Computed values

According to DD-RSH-CAM, orthorhombic SrPtO3 (Cmcm, No. 63) has a theoretical minimum direct band gap of 3.703 eV. According to DD-PBE0, CuAu-ordered GaAlAs2 (at p = 8 GPa) has a theoretical minimum direct band gap of 1.869 eV. At the DFT (r2SCAN) level, orthorhombic Ti6Nb2VZn3 (Cmmm, No. 65) (+2.4% equibiaxial strain in (001)) (remark: without LO-TO splitting) shows a highest phonon wavenumber at q = 0 (without LO–TO splitting) of 250 cm^-1. According to SevenNet-0 (machine-learned potential), tetragonal TiNiIrSn (I-4m2, No. 119) (using the TiIrRhSn cell parameters) has a lowest optical phonon frequency at Γ (imaginary shown as negative) of 35.14 cm^-1. According to PET-OMAD-S (machine-learned potential), tetragonal LaCu2Zn2 (I4/mmm, No. 139) (remark: without LO-TO splitting) has a highest phonon wavenumber at q = 0 (without LO–TO splitting) of 193 cm^-1. At the MACE-MPA-0 (machine-learned potential) level, NaGeH (P21/m) (on the lattice of NaSnH) shows a lowest optical phonon frequency at Γ (imaginary shown as negative) of 64.84 cm^-1. At the PBEsol+DMFT level, orthorhombic WRh (Pmma, No. 51) shows a maximum dynamically screened moment of a d shell in the paramagnetic state of 0.053 μ_B, a largest instantaneous d-electron local moment of 1.274 μ_B and a mass enhancement m*/m of 1.041. At the PET-OMat-S (machine-learned potential) level, cubic AuSnBi (F-43m, No. 216) shows a Voigt–Reuss–Hill shear modulus of 10.02 GPa, a Young's modulus E in the Hill approximation of 28.70 GPa, a single-crystal elastic constant C11 of 90.72 GPa, a single-crystal elastic constant C12 of 59.51 GPa, a single-crystal elastic constant C44 of 7.40 GPa and a VRH Poisson's ratio of 0.432. At the hybrid DFT (HSE06) level, trigonal HfV3Si2C6 (P3m1, No. 156) shows a K_0 of 207 GPa. At the DFT (LDA) level, trigonal In2GaTe2Se (P-3m1, No. 164) (+1.5% equibiaxial strain in (11-20)) shows a cell volume per atom of 26 Å³ per atom. At the DFT (r2SCAN) level, tetragonal GaAl4As4Sb (I-4m2, No. 119) shows a CBM effective mass of 0.16 m_e. According to HSE06+D3(BJ), rhombohedral GaBP2 (R3m, No. 160) (+3% [1-100] uniaxial strain, lateral dimensions fixed) has a theoretical minimum direct band gap of 1.801 eV. At the r2SCAN+D3(BJ) level, monoclinic InAl2Se3 (C2/m, No. 12) (using the InAl2Te3 cell parameters) shows a mean nearest-neighbor separation of 2.513 Å and an average of the 3 shortest interatomic distances from the Se site of 2.596 Å. At the hybrid DFT (HSE06) level, rhombohedral LiSnF3 (R3m, No. 160) shows a theoretical band-gap energy of 4.8 eV. At the DFT (r2SCAN) level, tetragonal In2GaP2Sb (I-4m2, No. 119) (at p = 1 GPa) shows a cell volume per atom of 26 Å³ per atom. At the DFT (LDA) level, tetragonal Co3GeAl2 (P4/mmm, No. 123) shows a mean density of states in a window of roughly ±0.2 eV centred on E_F of 0.811 states/eV per atom and a maximum atom-resolved spin moment of 0.000 μ_B. According to DFT-PBEsol, monoclinic Hg2GaAl (C2/m, No. 12) has a mean density of states in a window of roughly ±0.2 eV centred on E_F of 0.377 states/eV per atom, a Voigt–Reuss–Hill shear modulus of 16.18 GPa, a Young's modulus E in the Hill approximation of 44.45 GPa, a VRH Poisson's ratio of 0.374, an aggregate compressional wave velocity V_P of 2.790 km/s and a polycrystalline transverse sound velocity of 1.254 km/s. At the DFT-PBEsol level, orthorhombic CaN6 (Fddd, No. 70) shows a highest phonon frequency at q = 0 for the cell used in the calculation of 2175 cm^-1. At the GFN1-xTB (tight binding) level, WZ indium monophosphide (-3% equibiaxial strain in (10-10)) shows an energy difference ΔE with respect to the unstrained lattice of 17.62 meV/atom and a mean in-plane normal stress in the tension-positive convention of -3.534 GPa. At the DFT (r2SCAN) level, rhombohedral B4PAsSb2 (R3m, No. 160) shows a lowest optical phonon frequency at Γ (imaginary shown as negative) of 85.49 cm^-1, a directionally averaged lattice thermal conductivity κ_L at 300 K of 129.4 W/mK, a 300 K lattice thermal conductivity (LTC) transverse to the c axis of 158.0 W/mK, a κ_L along the c axis at 300 K of 72.10 W/mK and an average κ_L at 300 K (isotopically pure) of 152.9 W/mK. At the hybrid DFT (HSE06) level, Ca2AuCu (P4/mmm) shows a cell volume per atom of 24 Å³ per atom. According to DFT (r2SCAN), monoclinic CsKAgSb (P2_1/m, No. 11) (biaxially strained by -3.6% in the (001) plane, cell otherwise fixed) (remark: without LO-TO splitting) has a highest phonon wavenumber at q = 0 (without LO–TO splitting) of 202 cm^-1. According to hybrid DFT (HSE06), akimotoite (MgSiO3) (R-3) (+6.75% shear strain between [11-20] and [0001]) has a lowest optical phonon frequency at Γ (imaginary shown as negative) of 267.1 cm^-1. At the RS-DDH level, monoclinic N2S3O2 (C2/c, No. 15) (at p = 8 GPa) shows a theoretical band-gap energy of 1.9 eV. At the hybrid DFT (HSE06) level, Ag2CdSnSe4 (I-42m) shows a theoretical band-gap energy of 0.7 eV. Measurements on unstrained InSb (zincblende, F-43m) find a highest zone-centre phonon of 179.6 cm⁻¹ (300 K, polarized micro-Raman). According to DFT (r2SCAN), wurtzite indium monoantimonide (+1.5% [0001] uniaxial strain, lateral dimensions fixed) (remark: without LO-TO splitting) has a highest phonon wavenumber at q = 0 (without LO–TO splitting) of 172 cm^-1. At the hybrid DFT (HSE06) level, rhombohedral CaSb2HfO6 (R3, No. 146) (using the CaSb2TiO6 cell parameters) shows a theoretical minimum direct band gap of 4.108 eV. According to HSE12s, FeSi-type rhenium monosilicide has a mean density of states in a window of roughly ±0.2 eV centred on E_F of 0.492 states/eV per atom. According to GFN1-xTB (tight binding), orthorhombic InGa3As4 (Pmm2, No. 25) (-0.5% equibiaxial strain in (010)) has a lowest optical phonon frequency at Γ (imaginary shown as negative) of 36.13 cm^-1. According to WC, orthorhombic Mg3ZnSe4 (Amm2, No. 38) (biaxially strained by +2% in the (010) plane, cell otherwise fixed) has a theoretical minimum direct band gap of 1.797 eV. At the DFT-PBEsol level, hexagonal LaCu2Zn3 (P6/mmm, No. 191) shows a lowest optical phonon frequency at Γ (imaginary shown as negative) of 100.7 cm^-1, an ab-plane electron-phonon resistivity at 300 K of 18.64 μΩ-cm, a c-axis ρ_e-ph at 300 K of 15.51 μΩ-cm, an electron-phonon coupling constant λ of 0.378 and a mean free path of electrons at 300 K of 7.431 nm. At the DFT (r2SCAN) level, Ag2In2TeS3 (C2) shows a theoretical band-gap energy of 0.7 eV.